compound & symmetry & case & theory & remark & result & experimental value \\
\hline
Os$_{2}$KO$_{6}$ & P-1 & - & r²SCAN+rVV10 & - & bulk modulus 108 GPa & Os2KO6 (Fd-3m): bulk modulus 154 GPa (295 K, synchrotron powder XRD in a diamond anvil cell to 32.5 GPa) \\
AgCuCdSiS4 & I-4 & - & r2SCAN & - & electronic permittivity by r2SCAN 6.48 & - \\
(010) barium gallate surface & Pmmn & - & r2SCAN & may be polar & surface energy 2.72 J/m2 & - \\
Ba5V5O14 & P-3m1 & (11-20) surface & r2SCAN & - & adsorption energy of H by r2SCAN -0.855 eV; adsorption energy of CO by r2SCAN -1.44 eV; adsorption energy of H less that of CO by r2SCAN 0.59 eV & - \\
L12 Pd3Au & Pm-3m & (100) surface & RPBE & - & surface energy 1.18 J/m2 & - \\
CoTi$_{5}$Sb$_{2}$ & I4/mcm & - & r2SCAN & - & volume 17.3 Å³/atom & - \\
SnPb$_{3}$Te$_{4}$ & P4/mmm & - & HSE06 & - & theoretical least direct gap 0.67 eV; theoretical band gap with spin-orbit coupling 0.00 eV & - \\
Sn$_{8}$WO$_{40}$S$_{7}$ & C2 & - & r²SCANh & - & formation energy -1.57 eV/atom & - \\
hexagonal K$_6$ZnS$_4$ & P6$_3$mc, #186 & - & r²SCAN+rVV10 & - & density 2.29 g/cm³; energy above competing phases -23 meV/atom; cohesive energy 3.07 eV/atom & - \\
CdHgTeS & R3m & - & r²SCAN+rVV10 & - & theoretical band gap 0.00 eV & - \\
Sr$_{2}$SF$_{2}$ & P-3m1 & - & an estimate of Ce³⁺'s light (r²SCAN+U ΔSCF and a learned potential's force constants, scaled to measurement) & - & estimated energy of Ce³⁺'s 5d-4f emission 3.21 eV & - \\
β-lanthanum scandium borate & - & - & TASK & - & theoretical excess of the least direct gap over the band gap in TASK 0.00 eV & - \\
Nb3SbTe3 & P21/m & - & r²SCAN+rVV10 & - & magnetic moment 0.00 μB/atom & - \\
Mn10Pb3Sn3 & P-62m & - & r2SCAN & - & formation energy 0.14 eV/atom & - \\
ZrNi3Si2 & C2/m & (11-3) surface & RPBE & - & adsorption energy of OH by RPBE -0.89 eV; adsorption energy of Cl by RPBE -1.50 eV; adsorption energy of Cl less that of OH by RPBE -0.607 eV & - \\
(10-11) IrMn$_{2}$Ba$_{3}$O$_{9}$ surface & R-3m & - & r2SCAN & - & surface energy 0.78 J/m2 & - \\
Mn$_{7}$EuO$_{12}$ & Im-3 & - & r2SCAN & - & formation energy -2.25 eV/atom & - \\
(10-10) GaCo$_{2}$Ge$_{2}$ surface & P-3m1 & no spin & r2SCAN & - & surface energy 1.32 J/m2 & - \\
TaCuS$_{3}$ & Pnma & - & r2SCAN & - & density 5.68 g/cm³; energy above competing phases -42 meV/atom; cohesive energy 5.06 eV/atom & - \\
As2TeSe6 & C2/m & - & r²SCAN+rVV10 & - & density 5.71 g/cm³; energy above competing phases 80 meV/atom; cohesive energy 2.76 eV/atom; states at Fermi level 0.43 per eV per atom & - \\
Mo$_{8}$InY$_{7}$F$_{48}$ & R-3 & - & r²SCAN+U & - & density 3.74 g/cm³; energy above competing phases 49 meV/atom & - \\
(100) AlNb$_{6}$Ta surface & Cmmm & slab: large & BEEF-vdW, on RPBE's structures & - & adsorption energy of CO by BEEF-vdW -2.34 eV & - \\
CdRb$_{2}$GeTe$_{4}$ & I-42m & - & r2SCAN & - & volume 36.3 Å³/atom & - \\
LiTlLaTe4 & P4/nmm & - & r²SCAN+rVV10 & - & formation energy -1.03 eV/atom & - \\